{"formula": "β-tungsten disilicide", "expt.": "WSi2 (I4/mmm): volume 13.48 Å³/atom (diffraction)", "xc": "WC", "volume [Å³ per atom]": 13.4}
{"formula": "Al2CoNi", "sg": "P4/mmm, tetragonal", "xc": "PBEsol", "volume [Å³ per atom]": 11.5}
{"formula": "GeTeZr", "sg": "P4/nmm, tetragonal", "expt.": "volume 21.42 Å³/atom (diffraction)", "xc": "r²SCAN", "volume [Å³ per atom]": 23.8}
{"formula": "AlAsInP", "sg": "Pmn21, orthorhombic", "xc": "PET-OMat-S (machine-learned potential)", "volume [Å³ per atom]": 24.8}